Calculated properties

CoN (F-43m), +2% biaxial strain in the (110) plane by rSCAN => calculated E_gap 0.00 eV
Rh (R-3m), pressure: 3 GPa by DFT-PBEsol => calculated E_gap 0.00 eV [observed: Rh (Fm-3m) at ambient pressure: band gap 0 eV (a metal, no gap)]
C5H3BrOS (P21/c) by mTASK => calculated E_gap 3.49 eV
Ca3Ag2In (P4/mmm) by WC => calculated E_gap 0.00 eV